We ran r²SCANh on orthorhombic Ni₃(BO₃)₂ (nickel orthoborate) (space group Pnnm, No. 58) and found that its spin moment of Ni is 1.71 μB.
As measured, Ni3V2O8 (Cmce) has an ordered moment of 2.4 μB (single crystal, for Ni, 0.1 K, single-crystal neutron diffraction). We ran PBE+U on kagome-staircase nickel orthovanadate and found that its spin moment of Ni is 1.71 μB.
We ran BEEF-vdW on 1T-nickel ditelluride (space group P3̄m1, No. 164) and found that its spin moment of Ni is 0.00 μB.
Experiment gives Ni2MnIn (Fm-3m) an ordered moment of 0.2 μB (for Ni, 50 K, neutron powder diffraction) and an ordered moment of 3.7 μB (for Mn, 15 K, XMCD). When Ni2MnIn (space group Fm-3m) is calculated with vdW-DF2, the spin moment of Ni is 0.32 μB and the spin moment of Mn is 3.59 μB.
In the lab, KNiF3 (Pm-3m) shows an ordered moment of 2.2 μB (perovskite, for Ni). When perovskite KNiF3 (space group Pm-3m) is calculated with DFT-HSE06, the spin moment of Ni is 1.75 μB.
Experiment gives NiSO4 (Cmcm) an ordered moment of 2.1 μB (orthorhombic, for Ni, 4.2 K). When NiSO4 (space group Cmcm) is calculated with DFT (LDA), the spin moment of Ni is 1.49 μB.
In experiments on NiO (Fm-3m), the ordered moment is 1.81 μB (single crystal, for Ni, form factor extrapolated to Q = 0, neutron diffraction). When cubic nickel oxide is calculated with LAK, the spin moment of Ni is 1.63 μB.
We ran optB86b-vdW on Heusler Ni₂MnSn (space group Fm3̄m, No. 225) and found that its spin moment of Ni is 0.23 μB and its spin moment of Mn is 3.49 μB.
When NiTa2O6 (P42/mnm) is measured, the ordered moment is 1.93 μB (for Ni, at 2 K, by neutron diffraction, on a powder). When trirutile-type nickel tantalate is calculated with DFT-HSE06, the spin moment of Ni is 1.73 μB.
When Ni2TiIn (space group Fm-3m) is calculated with PBE0, the spin moment of Ni is 0.27 μB and the spin moment of Ti is 0.38 μB.
When MgNi3C (space group Pm-3m) is calculated with r²SCAN0, the spin moment of Ni is 0.27 μB.
We ran r²SCAN+rVV10 on pyrite-type NiSe2 (space group Pa-3) and found that its spin moment of Ni is 1.19 μB.
When Ni3TeO6 (R3) is measured, the ordered moment is 2.03 μB (for Ni, neutron powder diffraction). When rhombohedral Ni₃TeO₆ (nickel orthotellurate) (space group R3, No. 146) is calculated with BEEF-vdW, the spin moment of Ni is 1.53 μB.
We ran BEEF-vdW on monoclinic TaNi₃ and found that its spin moment of Ni is 0.00 μB.
We ran PBE+D3 on rhombohedral Ni₃S₂ (nickel subsulfide) (space group R32, No. 155) (remark: D3 may have made this false) and found that its spin moment of Ni is 0.00 μB.
We ran DFT-HSE06 on L21 Ni₂ZrAl and found that its spin moment of Ni is 0.39 μB.